First-principles data

Calculations on CaO (+1.8% shear strain between [110] and [001]) with DFT (PBEsol) yield a static dielectric constant ε_0 of 16. When unstrained CaO (Fm-3m) is measured, the static permittivity is 11.8 (283 K, at 2 MHz).

With DFT (PBEsol), we obtain for SrCaNBr [P2/m] a static dielectric constant ε_0 of 17.

With r2SCAN meta-GGA, we obtain for KNaTiF6 [P312] (+2% biaxial strain in the (10-10) plane) a static dielectric constant ε_0 of 5.

Calculations on chalcopyrite AgAlSe2 (+2% uniaxial strain along [001], other dimensions held) with DFT (PBEsol) (remark: doubtful) yield a static dielectric constant ε_0 of 10.

Calculations on LuSc3S4F4 [I4mm] (+0.75% biaxial strain in the (110) plane) with r2SCAN meta-GGA (remark: doubtful) yield a static dielectric constant ε_0 of 22.

With r2SCAN meta-GGA, we obtain for CdZn3Te4 [P-4m2] (+0.8% biaxial strain in the (001) plane) a static dielectric constant ε_0 of 11.

Calculations on ZnInGaSeS2Te [P1] with r2SCAN meta-GGA yield a static dielectric constant ε_0 of 10.

With r2SCAN meta-GGA, we obtain for M-type LuTaO4 [C2/c] (-1.6% biaxial strain in the (001) plane) a static dielectric constant ε_0 of 18. Measurements on unstrained LuTaO4 (M'-type fergusonite, P2/a, P2/c) find a static permittivity of 16.2 (ceramic, 300 K, infrared reflectivity fit).

With DFT (PBEsol), we obtain for Al5C3N [P63mc] a static dielectric constant ε_0 of 15.

With DFT-LDA, we obtain for Li2H4O2BrI [Pmm2] (-1% uniaxial strain along [001]) a static dielectric constant ε_0 of 12.

With r2SCAN meta-GGA, we obtain for VRuP [F-43m] a static dielectric constant ε_0 of 42.

With r2SCAN meta-GGA, we obtain for AlNbO4 [Pnc2] a static dielectric constant ε_0 of 23. Experiment gives AlNbO4 (C2/m) a static permittivity of 12 (ceramic, microwave frequency).

Calculations on AlB4N5 [I-4m2] (-2.25% biaxial strain in the (001) plane) with r2SCAN meta-GGA yield a static dielectric constant ε_0 of 8.

Calculations on In2SeS [Pmn21] with DFT (PBEsol) (remark: doubtful: it relaxed to a cell whose proportions differ from the given one's by over 8%) yield a static dielectric constant ε_0 of 21.

Calculations on RbGaC2O6 [R-3] (on the lattice of RbAlC2O6) with DFT (PBEsol) yield a static dielectric constant ε_0 of 7.

Calculations on TiSi4C5 [P3m1] with DFT (PBEsol) (remark: doubtful) yield a static dielectric constant ε_0 of 15.